Computed values

r2SCAN meta-GGA gives rhombohedral AlPt6Ca2B in R-3m (remark: metallic, and in good metals electrons carry most of the heat) a bulk over shear modulus of 2.55, a longitudinal sound speed of 4.29 km/s, a transverse sound speed of 2.18 km/s, a mean sound speed of 2.44 km/s, a Debye temperature of 279 K and a minimum lattice thermal conductivity of 0.71 W/(m K).

Experimentally, Li3N (alpha, hexagonal, P6/mmm) has a Debye temperature of 670 K (single crystal, calorimetric, heat-pulse relaxation calorimetry). r2SCAN meta-GGA gives beta-trilithium nitride in P63/mmc a bulk over shear modulus of 1.43, a longitudinal sound speed of 8.97 km/s, a transverse sound speed of 5.39 km/s, a mean sound speed of 5.97 km/s, a Debye temperature of 873 K and a minimum lattice thermal conductivity of 2.7 W/(m K).